| compound | symmetry | method | result | experiment |
|---|---|---|---|---|
| Co<sub>2</sub>H<sub>6</sub>Sr | No. 162 | DFT-r2SCAN | calculated E<sub>gap</sub> 0.00 eV | - |
| AlIr<sub>3</sub>Li<sub>2</sub>Ta<sub>2</sub> | No. 160 | DFT-PBE | E<sub>form</sub> -0.56 eV/atom | - |
| Li<sub>2</sub>O<sub>6</sub>TeZr | No. 146 | DFT-r2SCAN | ρ 5.10 g/cm3; energy relative to the most stable decomposition products -2 meV atom⁻¹; cohesive energy 5.12 eV/atom | - |
| stannic fluoride | No. 141 | r2SCAN+rVV10 | volume per atom 11.6 A^3/atom | SnF4 (I4/mmm): volume 13.01 Å³/atom (diffraction) |